Compound & Space group & Case & Functional & Remark & Result & experiment \\
\hline
tetragonal AgPt & P4/mmm & - & PET-MAD-S 1.6 (machine-learned potential) & - & volume 16.2 Å³/atom & - \\
rutile zinc difluoride & - & - & PET-OMAD-S (machine-learned potential) & without LO-TO splitting & ω_max(Γ) 501 cm⁻¹ & highest zone-centre phonon = 522 cm⁻¹ (rutile, single crystal, B2g mode) \\
cubic ordered Ba0.25Sr0.75Cl2 & Pm-3m & - & DFT-PBE & - & effective mass of electrons 0.35 mₑ & - \\
hexagonal titanium(II) sulfide (TiS) & P-6m2 & - & r²SCAN+rVV10 & - & volume 14.8 Å³/atom & TiS (R-3m): volume = 14.86 Å³/atom (diffraction) \\
CsCl-type YTl & Pm-3m & - & DFT (LDA) & - & average DOS within approximately ±0.2 eV of the Fermi level 0.691 states/eV per atom; average Fermi velocity 3.499 10⁵ m/s & - \\
zinc-blende aluminium antimonide & - & - & PET-OMAD-S (machine-learned potential) & - & volume 29.2 Å³/atom & volume = 28.86 Å³/atom (diffraction) \\
hexagonal W2BSi & P-6m2 & - & DFT-r2SCAN & - & ρ × λ (directional average) 10.91 10⁻¹⁶ Ω m²; in-plane ρλ product 12.86 10⁻¹⁶ Ω m²; product of resistivity and electron mean free path along the c direction 8.377 10⁻¹⁶ Ω m²; Poisson's ratio (Voigt–Reuss–Hill average) 0.359 & - \\
NiAs-type nickel monosulfide & - & - & DFT-PBEsol & - & bulk resistivity at room temperature 41.0 μΩ·cm & - \\
rock-salt scandium monoselenide & - & - & DFT-r2SCAN & - & average DOS within approximately ±0.2 eV of the Fermi level 0.605 states/eV per atom; average Fermi velocity 6.624 10⁵ m/s; Drude plasma energy ħω_p averaged over directions 6.005 eV; ρ × λ (directional average) 9.586 10⁻¹⁶ Ω m² & - \\
antifluorite Mg2Sn & Fm-3m & - & PBE+SOC & doubtful & average DOS within approximately ±0.2 eV of the Fermi level 0.090 states/eV per atom & - \\
kotulskite (PdTe) & P63/mmc & -3.6% uniaxial strain along [0001] & DFT-PBEsol & - & average DOS within approximately ±0.2 eV of the Fermi level 0.506 states/eV per atom; average Fermi velocity 6.170 10⁵ m/s; Drude plasma energy ħω_p averaged over directions 6.354 eV; ab-plane unscreened plasma frequency 5.878 eV; free-carrier plasma energy in the c direction 7.213 eV; ρ × λ (directional average) 9.078 10⁻¹⁶ Ω m² & - \\
rock-salt barium monotelluride & Fm-3m & +2% equibiaxial strain in (001) & MACE-MPA-0 (machine-learned potential) & - & elastic strain energy 8.267 meV per atom; average of the two in-plane principal stresses (tension taken as positive) 1.418 GPa & - \\
tetragonal ordered Ti0.5Hf0.5C & P4/mmm & - & PET-OMAD-S (machine-learned potential) & - & elastic stiffness c44 131.4 GPa; Poisson's ratio (Voigt–Reuss–Hill average) 0.235; v_L (polycrystal) 7.041 km s⁻¹; isotropic aggregate V_S 4.144 km s⁻¹; elastic-constant Debye temperature T_D 611.6 K & - \\
trigonal GaCaSiH & P3m1 & +3% (0001) biaxial strain, out-of-plane dimension fixed & DFT-HSE06 & - & calculated smallest direct gap 1.556 eV & - \\
NaCl-type barium monoselenide & - & under uniaxial strain of -3% in the [111] direction, other dimensions fixed & LDA+SOC & - & elastic strain energy 6.372 meV per atom; uniaxial normal stress (compression negative) -1.974 GPa & - \\
tetragonal ditantalum silicide (Ta2Si) & I4/mcm & - & PET-OMAD-S (machine-learned potential) & - & shear modulus (VRH average) 90.96 GPa; isotropic Young's modulus in the Voigt–Reuss–Hill (VRH) scheme 235.7 GPa; elastic stiffness c11 292.9 GPa; elastic stiffness c12 155.9 GPa; elastic stiffness c13 142.5 GPa; elastic stiffness c33 263.9 GPa & - \\